Computed values

Formula, Space group, Case, Functional, Remark, Result, measured
HfSc3Ga4Sb4, I4mm, -, r2SCAN+rVV10, -, density of electronic states g(E) within roughly 0.4 eV on either side of the Fermi level 0.396 states/eV per atom, -
Mn2GeSiAs4, I-4, -, DFT (PBEsol), not the ground state, calculated E_gap 0.0 eV, -
YScO2S, P4mm, -, DFT (r2SCAN), -, average volume per atom 17 A^3/atom, -
AgSnGaF6, P3, ε_biax = +3% in the (0001) plane, hybrid DFT (HSE06), -, calculated smallest direct gap 5.181 eV, -
Cu2InAlS4, I-42m, -, AM05, -, calculated E_gap 0.6 eV, -
Ir2GaAl, P4/mmm, -, DFT (r2SCAN), -, ab-plane electron-phonon resistivity at 300 K 7.864 μΩ·cm; phonon-limited electrical resistivity ρ_c at 300 K 9.198 μΩ·cm; e-ph coupling constant 0.174; electronic mean free path ℓ at 300 K 38.13 nm, -
CuHg2AlSe4, I-42m, -, DFT (r2SCAN), -, ΔH_f -0.5 eV/atom, -
In2Se2BrI, Cm, -, SCAN+rVV10, -, m_e* 0.20 m0, -
Ca2MgPAs, Cmc21, "+2.4% biaxial strain in the (010) plane, other dimensions held", DFT (PBEsol), -, calculated smallest direct gap 1.437 eV, -
CsRbLiGaH6, P3m1, -, DFT (r2SCAN), -, min. optical phonon freq. at Γ (imag. as negative) 56.50 cm-1; mean electronic dielectric constant ε_∞ 3.356; zero-frequency electronic refractive index (directional average) 1.832, -
Zn3MoO6, R-3, -, DFT (PBEsol), doubtful: the cell is unstable against strain in DFT, c11 191.5 GPa; c12 161.5 GPa; c13 110.7 GPa; c33 161.4 GPa; c44 39.03 GPa, -
Mg2HfTiO6, R3, -, PBEsol+DMFT, -, highest long-lived on-site d-electron moment in the paramagnetic (PM) phase 0.000 μ_B; largest equal-time local magnetic moment of any d shell 1.170 μ_B, -
MnCo5P, P4/mmm, -, PET-OMat-S (machine-learned potential), -, min. optical phonon freq. at Γ (imag. as negative) 174.7 cm-1, -
zircon-type LuVO4, -, at p = 6 GPa, DFT (LDA), -, min. optical phonon freq. at Γ (imag. as negative) 22.29 cm-1; mean electronic dielectric constant ε_∞ 4.666; zero-frequency electronic refractive index (directional average) 2.160; n_e − n_o 0.188, -
BaAg2Zn, R-3m, -, N12, -, ΔH_f -0.1 eV/atom, -
AlPSSe3, P1, -, DFT (PBEsol), -, min. optical phonon freq. at Γ (imag. as negative) 57.22 cm-1; mean electronic dielectric constant ε_∞ 6.788; zero-frequency electronic refractive index (directional average) 2.605, -
CaZrSi2O7, C2, -, DFT (r2SCAN), -, calculated smallest direct gap 5.391 eV, -
elpasolite Cs2NaFeCl6, -, shear strain of +0.75% between the [001] and [110] directions, DFT (LDA), -, maximum site-projected spin moment 3.881 μ_B, "unstrained Cs2NaFeCl6 (Fm-3m): ordered moment 3.4 μB (for Fe, 1.5 K, neutron powder diffraction)"
RbRhTe2, R-3m, -, DFT (PBEsol), without LO-TO splitting, maximum zone-center phonon frequency (no LO-TO splitting) 199 cm-1, -
LaGaOTe2, Pca21, -, SevenNet-l3i5 (machine-learned potential), -, incompressibility 39 GPa, -
PdNiGaAl, P4mm, -, hybrid DFT (HSE06), -, elastic Debye temperature θ_D 367.6 K, -
MgAg2SnSe4, P-42m, under uniaxial strain of +3% in the [001] direction, DFT (PBEsol), -, density of electronic states g(E) within roughly 0.2 eV on either side of the Fermi level 0.109 states/eV per atom; E_strain 1.842 meV/atom; uniaxial stress (tension positive) 0.767 GPa, -
Ba4SnGeSeS7, P1, -, DFT (PBEsol), -, mean electronic dielectric constant ε_∞ 5.456; zero-frequency electronic refractive index (directional average) 2.336, -
WTaSi2C4, P3m1, -, SevenNet-0 (machine-learned potential), -, c11 256.1 GPa; c12 138.5 GPa; c13 195.1 GPa; c33 323.7 GPa; c44 -69.50 GPa, -